DFT results

Formula, Space group, Method, V/N [Å³ per atom], expt.
Fe3Se2S4, P21/c, r²SCAN, 14, -
ordered Ta0.5Nb0.5O2Br, Cm, HSE06+D3, 18, -
La2O2Se, P-3m1, r²SCAN, 21, volume 20.44 Å³/atom (diffraction)
ordered NaBeAs0.5P0.5, P4mm, r²SCAN, 16, -
BiAsTeSe2, R3m, r²SCAN+rVV10, 28, -
SnTe, R-3m, vdW-DF-cx, 32, SnTe (Fm-3m): volume 31.45 Å³/atom (diffraction)
1T-TaS2, -, optB86b-vdW, 19, TaS2 (Fmm2): volume 35.06 Å³/atom (diffraction)
KSn2Ta3O10, P4/mmm, r²SCAN, 15, -
ScCr3Se4S2, C2/m, r²SCAN+rVV10, 20, -
Na2Sr2PbO5, C2/m, r²SCAN, 15, -
TlErTe2, R-3m, r²SCAN+rVV10, 34, -
YTc3B2, P6/mmm, r²SCAN, 14, -